First-principles data

[PET-OMAD-S (machine-learned potential)] BaSr2Zn3O6 (space group C2), at 3 GPa: volume = 15.1 Å³ per atom
[hybrid DFT (HSE06)] Pt2B (space group Pnnm): density of states within about 0.2 eV of the Fermi level = 0.177 states/eV per atom
[DFT-PBEsol] LaLuPS (space group R3m): elastic Debye temperature = 327.6 K
[MACE-MPA-0 (machine-learned potential)] NaGaPbO4 (space group I-4): formation energy = -1.49 eV per atom
[SevenNet-0+D3(BJ) (machine-learned potential)] CsRbAuSb (space group P2_1/m) (remark: doubtful: it relaxed to a cell whose proportions differ from the given one's by over 8%; without LO-TO splitting): highest zone-center phonon = 172 cm⁻¹
[hybrid DFT (HSE06)] WTi2C2Si (space group P6_3/mmc): lowest optical phonon at the zone centre (negative if imaginary) = 67.14 cm⁻¹
[DFT-PBEsol] Cs2NaInI4 (space group P2/m), +1% biaxial strain in the (001) plane: energy relative to the unstrained cell = 0.369 meV/atom, mean in-plane stress, positive in tension = 0.130 GPa
[rVV10] Sb2Se2Te (space group R-3m), -2% uniaxial strain along [11-20] (remark: without LO-TO splitting): highest zone-center phonon = 181 cm⁻¹
[mBEEF] ZrNbRe2 (space group P4/mmm): volume = 16.5 Å³ per atom
[hybrid DFT (HSE06)] CuSnF6 (space group P-1), -1.5% uniaxial strain along [010]: volume = 14.2 Å³ per atom; vs experiment: unstrained CuSnF6 (P-1): volume = 13.44 Å³/atom (diffraction)
[DFT-PBEsol] Mg7S5SeTe (space group R3m): volume = 18.9 Å³ per atom
[DFT-PBEsol] NbZrTa2Si2 (space group Fmm2): longitudinal speed of sound in a polycrystal = 5.942 km/s, transverse speed of sound in a polycrystal = 3.465 km/s, elastic Debye temperature = 449.5 K
[DFT-PBEsol] BaPtH4 (space group Immm): formation energy = -0.59 eV per atom
[DFT (r2SCAN)] Pt5Au (space group P4/mmm), +1.2% biaxial strain in the (001) plane: lattice constant a = 2.826 Å, lattice constant c = 11.81 Å, density = 20.63 g/cm³, mean distance to the nearest neighbour = 2.781 Å, shortest distance from Pt to its first shell of neighbours = 2.768 Å, longest distance from Pt to its first shell of neighbours = 2.873 Å
[PBEsol+DMFT] CrRu2In (space group R-3m) (remark: not the ground state): largest lasting moment of a d shell in the paramagnet = 1.894 μB, largest instantaneous moment of a d shell = 2.626 μB, mass enhancement of the quasiparticles = 2.726
[MS-B86bl] LuSbBr6 (space group C2) (remark: doubtful): electron effective mass = 2.30 electron masses